crystal  symmetry  system  method  remark  result  experiment
double perovskite La2CoPtO6  -  -  DFT (r2SCAN)  -  maximum atom-resolved spin moment 2.550 Bohr magnetons  ordered moment 2.8 μB (monoclinic double perovskite, for Co, 12 K, neutron powder diffraction)
silver copper thallium chloride (AgCuTl2Cl6)  I4/mmm, No. 139  neutral vacant Cl site (site 2 of 2), 30-atom supercell  DFT (r2SCAN)  -  average outward displacement of the defect's nearest neighbors -0.019 Å; largest displacement of a host atom 0.549 Å  -
LaMn2GeSi  I4mm  -  hybrid DFT (HSE06)  doubtful: it includes the strain energy of another functional's geometry  formation energy -0.3 eV per atom  -
Ti-Zn-Ga compound TiZnGa  P6_3/mmc, No. 194  (11-20)-oriented surface, d_slab = 8.4 Å  mBEEF  -  average DOS within approximately ±0.2 eV of the Fermi level 0.638 states/eV per atom  -
alpha-P3N5  C2/c  -  DFT (r2SCAN)  -  unit-cell parameter a 8.132 Å; unit-cell parameter b 5.863 Å; c lattice constant 9.183 Å  -
Ga4Al3InAs4Sb4  Cm, No. 8  -  vdW-DF-C09  doubtful: it includes the strain energy of another functional's geometry  alloy formation enthalpy from the P2/m parent compounds GaAlAsSb and GaInAsSb 0.946 meV/atom  -
MAX-phase Nb2GaC  -  Fe atom occupying a Ga lattice site, x_Fe = 12.5%  DFT-PBEsol  -  average DOS within approximately ±0.4 eV of the Fermi level 0.426 states/eV per atom; spin polarization near the Fermi level -2.94 %; maximum atom-resolved spin moment 2.650 Bohr magnetons  -
ordered InP0.5As0.5  Pmc2_1, No. 26  Ga atom occupying an In lattice site (site 2 of 2), 1 out of 16  hybrid DFT (HSE06)  -  calculated largest gap near E_F 0.940 eV; calculated electronic gap between occupied and empty levels 0.940 eV  -